When AlCl3 (C2/m) is calculated with r2SCAN+D3(BJ), the atomic volume is 22 Å^3/atom. Experiment gives it a volume of 22.09 Å³/atom (diffraction).
When a slab cut parallel to the (110) plane of InSb (indium antimonide) (about 12 Å thick, with N for the outermost Sb) is calculated with r2SCAN, the E_vac − EF is 4.1 eV.
When a slab cut parallel to the (100) plane of K-Mg-Bi compound KMgBi (about 7 Å thick (on the ordered crystal's own axes)) is calculated with PBE+rVV10L, the CBM depth below vacuum is 3.3 eV.
When a neutral N vacancy (site 4 of 8) in GeHf5N8 (Pm) (28-atom cell) is calculated with PBEsol (remark: doubtful), the net spin magnetic moment per cell is 0.332 Bohr magnetons and the highest spin moment of any atom is 0.045 Bohr magnetons.
When neutral antisite W on the Ta sublattice (WTa) in TaWMoP3 (tantalum tungsten molybdenum phosphide) (P3m1, #156) (24-atom cell, from the pure elements) is calculated with r2SCAN, the defect formation energy is 1.1 eV.
We ran PBE on a substitutional Cs impurity at the Ba site (CsBa) in cubic double perovskite OsNaBa2O6 (1 in 8) and found that its lattice constant a is 8.398 Å, its average distance from the dopant site to its 12 nearest neighbors is 3.071 Å and its change in average atomic volume is 1.483 %.
We ran PBE on Nb2WO8 (niobium tungsten oxide) (Cmmm, #65) and found that its D_calc is 6.205 g/cm3, its mean nearest-neighbour distance is 1.919 Å, its lattice constant a is 6.697 Å, its unit-cell parameter b is 10.37 Å, its lattice parameter c is 3.836 Å and its mean nearest-neighbour (NN) distance of tungsten for a coordination number of 6 is 1.924 Å.
We ran PBEsol on NiPt3Si4 (nickel platinum silicide) (Pm, #6) and found that its compression modulus is 194 GPa.
We ran PBE on a (11-20)-oriented surface of Ni-Cu compound Ni2Cu (P-3m1, #164) (3.8 Å film) and found that its magnetic moment per atom is 0.4 μB per atom.
We ran PBEsol on a neutral Cu vacancy in CaCuO2 (P4/mmm) (32-atom cell) and found that its density of electronic states g(E) within roughly 0.4 eV on either side of the Fermi level is 0.214 states/eV per atom.
We ran SCAN on the Ir-Ni-Pt-Cu compound Ir3Ni2PtCu3 (P31m, #157) and found that its atomic volume is 13 Å^3/atom.
We ran r2SCAN on MnCoFe5Ni (P4/mmm) and found that its density of electronic states g(E) within roughly 0.4 eV on either side of the Fermi level is 0.604 states/eV per atom, its DOS spin polarization near EF is -46.40 % and its highest spin moment of any atom is 2.996 Bohr magnetons.
When a (111)-oriented surface of Au-Cu compound Au3Cu (Pm-3m, #221) (9.2 Å film) is calculated with PBEsol, the calculated electronic band gap is 0.0 eV. Experimentally, bulk Au3Cu (ordered L1_2, Pm-3m) has a band gap of 0 eV (metallic, no gap).
We ran BLYP on a (010)-oriented surface of fergusonite TaYO4 (C2/c, #15) (5.5 Å film) and found that its VBM depth below vacuum is 6.7 eV.
We ran LDA on a (101)-oriented surface of CuAl2-type CrSb2 (4.3 Å film) and found that its calculated electronic band gap is 0.0 eV. In the lab, bulk CrSb2 (marcasite, Pnnm) shows a band gap of 0.07 eV.
When D019 SnMg3 is calculated with PBE, the lattice constant a is 6.346 Å, the lattice parameter c is 5.235 Å, the D_calc is 3.486 g/cm3, the mean nearest-neighbour distance is 3.158 Å and the mean nearest-neighbour (NN) distance of tin for a coordination number of 12 is 3.187 Å.
When a (11-20)-oriented surface of Mg2PBr (R3m, #160) (12.7 Å film) is calculated with HSE06@PBE, the calculated minimum direct band gap is 1.755 eV.
When SnGe5N8 (Pm, #6) is calculated with MS2 (remark: doubtful), the direction-averaged hole mass mh (harmonic mean) is 4.517 m0.
When LiNbO3 (C2/c) is calculated with SCAN, the calculated electronic band gap is 4.0 eV. In the lab, LiNbO3 (R3c) shows an optical gap of 3.83 eV (optical absorption).
When a (010)-oriented surface of AlScInYN4 (Cm, #8) (7.0 Å film) is calculated with PBE, the E_surf is 1.1 J m-2.
We ran PBE on a (0001)-oriented surface of Nb-Mo compound NbMo2 (P-3m1, #164) (14.0 Å film) and found that its E_surf is 3.1 J m-2.
We ran PBE on a (001)-oriented surface of Ge (P4_32_12, #96) (5.4 Å film, hydrogen-capped) and found that its VBM depth below vacuum is 5.2 eV.
We ran PBE on a (110)-oriented surface of zinc blende ZnS (5.8 Å film) and found that its mean nearest-neighbour distance is 2.299 Å, its film thickness (nucleus to nucleus) is 4.087 Å and its shortest interatomic distance is 2.274 Å.
When a neutral monovacancy (VCu) in Cu (Fm-3m, #225) (27-atom cell, from the pure elements) is calculated with PBEsol, the defect formation energy is 1.1 eV. Measurements on Cu (Fm-3m) find a vacancy formation energy of 1.28 eV (best value from quenching and positron annihilation).